PW91 run on rhombohedral TiBiSc₂O₆ (R32) (remark: doubtful) finished: electronic density of states near the Fermi level (within about 0.2 eV) = 0.257 states/eV per atom, spin polarization near the Fermi level = 11.71 %
PBE run on CuS (P42/mmc) (remark: without LO-TO splitting) finished: highest optical phonon frequency at Γ = 330 cm⁻¹; vs expt.: CuS (hexagonal covellite, P63/mmc): highest zone-centre phonon = 471 cm⁻¹ (film, Raman spectroscopy)
SevenNet-l3i5 (machine-learned potential) run on AgSbSe2 (P3m1) finished: volume per atom = 31.4 Å^3/atom
PET-OMAD-S (machine-learned potential) run on orthorhombic MgW (Cmmm), (001)-plane biaxial strain: -1.5% finished: energy relative to the unstrained structure = 10.56 meV/atom, mean in-plane stress (negative in compression) = -6.945 GPa
SCAN run on calcite (calcium carbonate) (remark: doubtful: it includes the strain energy of another functional's geometry) finished: E_form = -2.50 eV per atom; vs expt.: formation enthalpy = -1207.6 kJ/mol (298 K)
PBE+U run on trigonal Na₈Ag₆Mn₂O₉ (P-3) finished: E_form = -1.09 eV per atom
HSE06@PBE run on trigonal GeBi₄Te₇ (P-3m1), at 4 gigapascals (remark: doubtful: the step to a band edge, which was taken from another method's bands, may not hold here) finished: computed lowest direct band-gap energy E_dir = 0.535 eV; vs expt.: GeBi4Te7 (P-3m1) at ambient pressure: band gap = 0.21 eV (electrical resistivity)
r2SCAN+rVV10 run on trigonal ZrGeSi₂O₈ (P3m1), in the TiGeSi₂O₈ lattice finished: computed lowest direct band-gap energy E_dir = 4.730 eV